Computed values

When a sheet of Sb2SeSTe in P2/m (2 layers) is calculated with DFT-LDA, the calculated smallest direct gap is 0.545 eV.

When triiron aluminide (Fe3Al) in Fm-3m is calculated with DFT (r2SCAN), the average DOS within approximately ±0.2 eV of the Fermi level is 0.946 states/eV per atom, the mean carrier speed at the Fermi energy is 3.050 10⁵ m/s, the degree of spin polarisation around E_F is -64.37 % and the maximum atom-resolved spin moment is 2.578 μB. Experimentally, it has an ordered moment of 1.46 μB (for Fe, Fe II site, average).

When SiAl7 in P4/mmm is calculated with DFT (PBEsol), the lattice parameter along the a axis is 5.673 Å and the lattice parameter c is 3.947 Å.

When a (001) thin film of caesium chloride (CsCl) (roughly 14 Å in thickness, outermost Cs sites occupied by Tl) is calculated with DFT (PBEsol), the average nearest-neighbor distance ⟨d_NN⟩ is 3.109 Å, the thickness between the outermost atoms is 9.796 Å and the nearest-neighbor distance between a substituted site and the rest of the film is 3.007 Å.

We ran PBE+D3(BJ) on the (010) surface of Ca2SnO4 in Pbam (4.8 Å film) and found that its calculated electronic band gap is 2.45 eV. Experiment gives bulk Ca2SnO4 (Pbam) a band gap of 5.05 eV.

We ran CHGNet 0.3.0 (machine-learned potential) on the (001) face of lithium iron dioxide (LiFeO2) in I41/amd (slab thickness = 4.1 Å) and found that its γ_surf is 0.61 J m-2.

When the (110) surface of rock-salt YBi in Fm-3m (11.0 Å film) is calculated with WC, the calculated electronic band gap is 0.00 eV. In experiments on bulk YBi (Fm-3m), the band gap is 0 eV (metallic, no gap).

We ran MACE-MPA-0+D3(BJ) (machine-learned potential) on Sn3ZnO4 in Pmm2 and found that its K_0 is 42 GPa.

When TiNbO4 in I-4m2 is calculated with HSEsol, the maximum atom-resolved spin moment is 0.489 μB.

We ran DFT (PBE) on the (001) surface of PdSe2 in Pa-3 (9.4 Å film) and found that its γ_surf is 0.20 J m-2.

When a (0001)-oriented Zr3N2 surface in R-3c (slab thickness = 5.2 Å) is calculated with DFT (PBE), the average nearest-neighbor distance ⟨d_NN⟩ is 2.108 Å, the film thickness measured between the outermost atomic centers is 4.307 Å and the minimum interatomic distance is 2.066 Å.

When Ta2NbAsO10 in Amm2 is calculated with DFT-LDA, the formation energy per atom is -2.62 eV per atom.

When HfZrTiSiO8 in I-4m2 is calculated with MS2 (remark: doubtful: it includes the strain energy of another functional's geometry), the formation energy per atom is -3.19 eV per atom.

When Ag3HgLi12 in Pm-3m is calculated with PW91 (remark: doubtful), the HgLi3–AgLi3 mixing energy (Fm-3m endmembers as reference) is 5.705 meV atom⁻¹.

When a Sb(Ge) center in Ge2SiN4 in I-42d (1/8 substitution) is calculated with rSCAN (remark: doubtful: it includes the strain energy of another functional's geometry), the ΔE_sub is 3.64 eV.

We ran TPSS on antimony selenide iodide (SbSeI) in Pnma (remark: doubtful: it includes the strain energy of another functional's geometry) and found that its formation energy per atom is -0.38 eV per atom. In experiments on SbSeI (Pnma), the formation enthalpy is -77.31 kJ/mol (powder, 298 K, electromotive force).

We ran PET-OMat-S (machine-learned potential) on the (100) surface of TiAl3-type Pd3In in I4/mmm (6.1 Å film) and found that its γ_surf is 1.28 J m-2.

We ran PBE+D3(BJ) on Nb3WS4Se4 in Cm and found that its volume per atom is 19.6 Å3/atom.

When a free-standing 2D crystal of Hf2N2ClBr in R3m (3 ML) is calculated with DFT-LDA, the calculated electronic band gap is 1.46 eV.

We ran PET-OMat-S (machine-learned potential) on a (11-20)-oriented RbTiPBr2 surface in P-6m2 (slab thickness = 4.2 Å) and found that its γ_surf is 0.11 J m-2.

We ran MACE-MPA-0+D3(BJ) (machine-learned potential) on In9Ga3Se9Te2S in P31m and found that its formation energy per atom is -0.48 eV per atom.

When WTiMoS6 in Cm is calculated with optB88-vdW (remark: doubtful: the gap is so narrow that the bands may be crossed or inverted), the calculated smallest direct gap is 0.240 eV.

When a Fe(Pt) center (next to 3 S, 1 Se and 2 Te) in Pt3TeS3Se2 in Cm (1/9 substitution) is calculated with DFT (r2SCAN), the average DOS within approximately ±0.4 eV of the Fermi level is 0.215 states/eV per atom, the degree of spin polarisation around E_F is -21.02 %, the net spin magnetization integrated over the cell is 1.026 μB and the maximum atom-resolved spin moment is 1.211 μB.

We ran DFT (PBE) on a neutral H(i) center in gold (Au) (calculated in a cell of 27 atoms) (remark: doubtful) and found that its average DOS within approximately ±0.4 eV of the Fermi level is 0.298 states/eV per atom.